{"compound": "LiAsF6·3H2O", "space_group": "No. 186", "method": "r2SCAN and r2SCAN+rVV10", "static relative permittivity": 5.9}
{"compound": "Sr3Fe2O5Cl2", "space_group": "No. 139", "method": "r2SCAN+U and HSE06", "static relative permittivity": 18.3}
{"compound": "CaGa2S4", "space_group": "Cccm", "method": "r2SCAN meta-GGA", "static relative permittivity": 10.6, "expt.": "CaGa2S4 (orthorhombic, Fddd): static permittivity 15"}
{"compound": "YZnAsO", "space_group": "P4/nmm", "method": "r2SCAN meta-GGA", "static relative permittivity": 25.4}
{"compound": "BaYCuTe2S", "space_group": "No. 63", "method": "r2SCAN and r2SCAN+rVV10", "static relative permittivity": 14.5}
{"compound": "NaInBr4", "space_group": "No. 19", "method": "r2SCAN and r2SCAN+rVV10", "static relative permittivity": 7.0}
{"compound": "K2ZnO2", "space_group": "No. 72", "method": "r2SCAN meta-GGA", "static relative permittivity": 11.9}
{"compound": "Zn3ScGaO6", "space_group": "R3m", "method": "r2SCAN meta-GGA", "static relative permittivity": 12.2}
{"compound": "RbSO4F", "space_group": "P-1", "method": "r2SCAN meta-GGA", "static relative permittivity": 5.0}
{"compound": "erbium chromite (ErCrO3)", "space_group": "No. 62", "method": "r2SCAN+U and HSE06", "static relative permittivity": 15.4, "expt.": "static permittivity 23 (polycrystal, impedance spectroscopy)"}
{"compound": "CaTi3O7", "space_group": "No. 62", "method": "r2SCAN meta-GGA", "static relative permittivity": 10.0}
{"compound": "TiV3O8", "space_group": "No. 1", "method": "r2SCAN+U and HSE06", "static relative permittivity": 18.6}